DFT results

r²SCAN predicts that Ba2PdMoTe4 in P-1 has a ΔHf of -1.16 eV/atom.
r²SCAN predicts that Sn4Mn9Nb5TiGe in I-4 has a maximum phonon frequency ω_max at the Gamma point (no NAC) of 266 cm-1.
rev-vdW-DF2 gives platinum tin sulfide (PtSnS3) in R3m a crystallographic density Dx of 6.56 g/cc, a decomposition energy ΔEd (compound minus competing phases) of 86 meV atom⁻¹ and a D(EF) of 0.19 per eV per atom.
r2SCAN+U gives Tc2Ta2Cu3LaO12 in Pn-3 a crystallographic density Dx of 7.94 g/cc and a decomposition energy ΔEd (compound minus competing phases) of 91 meV atom⁻¹.
GGA-PBEsol gives MgCoAl in Imma a compression modulus of 106 GPa.
HSE predicts that LiCdZnInTe4 in I-4 has a magnetization M of 0.00 μ_B/atom.
r²SCAN predicts that Zn2NiMnHfGe4 in P3m1 has a ΔHf of -0.26 eV/atom.
r2SCAN+U+rVV10 gives molybdenum bromide (MoBr3) in P63/mcm a magnetization M of 0.00 μ_B/atom.
r2SCANh gives chromium osmium oxide (CrOsO4) in P21/c a computed electronic band gap of 1.32 eV.
r²SCAN predicts that Ta3W intermetallic in P4/mmm has an average volume per atom of 17.4 Å3/atom.
r2SCAN+rVV10 gives InGa3S6 in Pc a crystallographic density Dx of 3.84 g/cc, a decomposition energy ΔEd (compound minus competing phases) of 11 meV atom⁻¹ and a crystal binding energy relative to isolated atoms of 3.82 eV/atom.
r²SCAN predicts that the (112) facet of nickel thorium nitride (NiTh4N4) in I4/mmm (spin polarization neglected) has a WF of 2.39 eV.
r²SCAN predicts that Mn2FeZn in P4/mmm has a shear elastic modulus of 76 GPa and an elastic modulus of 188 GPa.
r²SCAN predicts that WNF in P3 (spin polarization neglected) has a crystallographic density Dx of 10.14 g/cc, a crystal binding energy relative to isolated atoms of 5.94 eV/atom and a D(EF) of 0.051 per eV per atom.
r²SCAN gives calcium copper tin sulfide (CaCuSnS2) in Pm an average volume per atom of 21.4 Å3/atom.
r²SCAN predicts that Fe6Al2C in I4/mmm has a ΔHf of -0.06 eV/atom.
r²SCAN gives iron gallium nitride (FeGaN2) in P3m1 an average volume per atom of 11.4 Å3/atom.
r²SCAN gives LiBa2AlB2F14 in R3 a compression modulus of 48 GPa.
r²SCAN predicts that silver scandium zirconium telluride (Ag3ScZrTe5) in C2/m has a magnetization M of 0.00 μ_B/atom.
HSE predicts that barium cobalt iron nitride (Ba4CoFeN4) in Cm has an average volume per atom of 21.3 Å3/atom.
r²SCAN predicts that titanium gallium silicide (TiGa3Si2) in Pmma has an average volume per atom of 17.1 Å3/atom.
r²SCAN gives vanadium tungsten nitride (VWN3) in P21212 (remark: the magnetic order is undecided) a magnetization M of 0.15 μ_B/atom.
r²SCAN gives cesium lithium fluoride (CsLiF2) in I4/mcm a shear elastic modulus of 10 GPa and an elastic modulus of 26 GPa.
r²SCAN gives the (10-11) facet of U2Ir3Zn intermetallic in P63/mmc a surface energy γ of 1.77 J m⁻².
r²SCAN gives Hf4Mn3Co2Ga3 intermetallic in C2/m a shear elastic modulus of 88 GPa and an elastic modulus of 210 GPa.
r2SCAN+rVV10 gives praseodymium cadmium antimonide (Pr2Cd3Sb4) in Pc (remark: 4f moments left out) a magnetization M of 0.00 μ_B/atom.
r²SCAN predicts that Hf3BN5 in Pbam has an average volume per atom of 11.5 Å3/atom.
r2SCAN+U gives vanadium oxide (VO2) in I-4 a largest atom-resolved magnetic moment of 1.23 μ_B, a Js of 0.17 T and a magnetic energy difference ΔE = E_other − EFM (lowest-energy other order) of 9.9 meV per magnetic atom.
r²SCAN gives double perovskite WMgLaNaO6 in P21 an average volume per atom of 12.0 Å3/atom. Experiment gives WMgLaNaO6 (C2/m) a volume of 12.05 Å³/atom (diffraction).
r²SCAN gives GdFe5Al4 in Pmmm a shear elastic modulus of 40 GPa and an elastic modulus of 106 GPa.
r2SCAN+rVV10 predicts that FeY4As4O in R-3m has an average volume per atom of 21.2 Å3/atom.
r²SCAN gives the (10-12) facet of manganese tungsten nitride (MnWN2) in P63/mmc (remark: perhaps lowered by a distortion) a surface energy γ of 2.26 J m⁻².